potassium scandium molybdate [P-3m1, #164] | r2SCAN+rVV10 | cell volume per atom: 16.9 Å³ per atom
Hf2BN [Cmcm, #63] | DFT-r2SCAN | cell volume per atom: 12.3 Å³ per atom
lithium tantalum oxide Li2Ta4O11 [R-3c, #167] | r2SCAN+rVV10 | cell volume per atom: 11.9 Å³ per atom
calcium gallium phosphide Ca3Ga2P4 [C2/c, #15] | DFT-r2SCAN | cell volume per atom: 22.2 Å³ per atom
yttrium manganese iron oxide YMnFeO5 [Pbam, #55] | r2SCAN+U | cell volume per atom: 11.1 Å³ per atom
LaIrAs [I41md] | DFT-PBEsol | cell volume per atom: 21.6 Å³ per atom
Mn6ZnGeN2 [P4/mmm] | DFT-r2SCAN | cell volume per atom: 12.6 Å³ per atom
Ga8As7P [F-43m, #216] | DFT-r2SCAN | cell volume per atom: 22.4 Å³ per atom
TiSCl [Pmmn, #59] | r2SCAN+D4 | cell volume per atom: 20.2 Å³ per atom
barium ruthenium oxide Ba3Ru2O9 [R-3m, #166] | DFT-r2SCAN | cell volume per atom: 13.8 Å³ per atom
bismuth rhodium telluride BiRhTe [P213, #198] | r2SCAN+rVV10 | cell volume per atom: 23.3 Å³ per atom
cesium bismuthide [Fm-3m, #225] | r2SCAN+rVV10 | cell volume per atom: 49.0 Å³ per atom
scandium selenide Sc3Se4 [Cmmm, #65] | DFT-r2SCAN | cell volume per atom: 22.8 Å³ per atom
SrCaLaBiO6 [Pc] | DFT-r2SCAN | cell volume per atom: 14.9 Å³ per atom
zinc scandium sulfide ZnSc6S4 [Cmcm, #63] | DFT-r2SCAN | cell volume per atom: 18.8 Å³ per atom
molybdenum triboride [R-3m, #166] | DFT-r2SCAN | cell volume per atom: 9.1 Å³ per atom
Ni3(O2)4 [R-3, #148] | DFT-r2SCAN | cell volume per atom: 9.1 Å³ per atom
copper scandium selenide Cu3ScSe3 [R-3, #148] | DFT-r2SCAN | cell volume per atom: 18.5 Å³ per atom
indium tungsten oxide InWO4 [P-1, #2] | DFT-r2SCAN | cell volume per atom: 11.9 Å³ per atom
Mg2Ga4Si5O18 [Cccm] | DFT-r2SCAN | cell volume per atom: 13.9 Å³ per atom
CZTS [Pc, #7] | DFT-r2SCAN | cell volume per atom: 19.8 Å³ per atom; vs experiment: Cu2ZnSnS4 (I-4): volume = 20.02 Å³/atom (293 K, diffraction)
Sr-La-Ga compound SrLaGa3 [Cmcm, #63] | DFT-r2SCAN | cell volume per atom: 26.6 Å³ per atom
potassium lanthanum telluride KLaTe2 [R-3m, #166] | DFT-HSE06 | cell volume per atom: 39.3 Å³ per atom; vs experiment: volume = 38.36 Å³/atom (diffraction)
cesium beryllium fluoride CsBeF3 [Pnma, #62] | r2SCAN+rVV10 | cell volume per atom: 17.6 Å³ per atom; vs experiment: volume = 18.54 Å³/atom (diffraction)